DFT results

Compound & Symmetry & Case & Functional & Remark & Result & observed \\
\hline
GeS$_2$-II & - & - & TASK & - & calculated band gap 3.4 eV & GeS2 (amorphous, glass): optical gap = 3.2 eV (approximate) \\
Cd4MgSe5 & I-4m2 & on the lattice of Cd4MgS5 & PBEsol & doubtful & one-third of the trace of the high-frequency dielectric tensor 6.825; long-wavelength index of refraction (isotropic average) 2.612 & - \\
ordered Cd$_{0.75}$Hg$_{0.25}$S & P-43m & - & HSE06 & - & cell length a 5.895 Å; density 5.399 g/cm³; average nearest-neighbor distance 2.550 Å; average distance d$_{avg}$ from Cd to the 4 nearest atoms 2.548 Å & - \\
YLu$_3$Ni$_4$Sb$_4$ & P-43m & - & r2SCAN & - & harmonic average of the effective mass of holes over crystal directions 0.214 m_0; largest normal-mode wavenumber at the simulation cell's Brillouin-zone center 215.2 cm⁻¹; energy of mixing ΔE$_{mix}$ (reference states: YNiSb and LuNiSb, both in space group F-43m) 2.510 meV atom⁻¹ & - \\
OsSi$_4$As$_4$ & P1 & - & HSE06 & - & calculated smallest direct gap 2.305 eV & - \\
Cd2Zn3S4Se & R3m & - & Stillinger-Weber (force field) & - & cell volume per atom 22 A^3/atom & - \\
SrO2 & Cmcm & - & r2SCAN & - & one-third of the trace of the high-frequency dielectric tensor 2.665; long-wavelength index of refraction (isotropic average) 1.632 & - \\
Nb$_3$Mo$_3$IrAl & R3 & - & PBEsol & - & calculated band gap 0.0 eV & - \\
CsLiCdS$_2$ & P3m1 & - & LDA & - & cell volume per atom 24 A^3/atom & - \\
gurimite (Ba$_3$V$_2$O$_8$) & - & +0.75% uniaxial strain parallel to [1-100] & PBE0 & - & calculated band gap 6.1 eV & unstrained Ba3V2O8 (R-3m): optical gap = 3.57 eV (powder, diffuse reflectance edge) \\
InAlBP$_3$ & Cm & +2.4% uniaxial strain parallel to [010] & r2SCAN & - & calculated smallest direct gap 1.043 eV & - \\
Cu$_2$VTeS$_3$ & Cm & - & r2SCAN & - & calculated band gap 0.0 eV & - \\
GaBi$_3$Se$_3$Te$_3$ & Pm & - & r2SCAN+rVV10 & without LO-TO splitting & ω$_{max}$(Γ) 208 cm⁻¹ & - \\
Ru$_2$InSn & P4/mmm & - & PBEsol & - & product of resistivity and electron mean free path in the ab plane 12.17 10⁻¹⁶ Ω m²; product of resistivity and electron mean free path along the c direction 11.81 10⁻¹⁶ Ω m²; Poisson's ratio (Hill) 0.295; aggregate compressional wave velocity V$_P$ 5.277 km/s; transverse acoustic velocity v$_T$ in polycrystalline form 2.843 km/s; Debye temperature Θ$_D$ from the average sound velocity 373.9 K & - \\
Cs3ClI2 & P-3m1 & - & r2SCAN & - & m$_e$* 0.38 m_0 & - \\
ZrTiCu & P4/nmm & - & r2SCAN+SOC & - & cell volume per atom 17 A^3/atom & - \\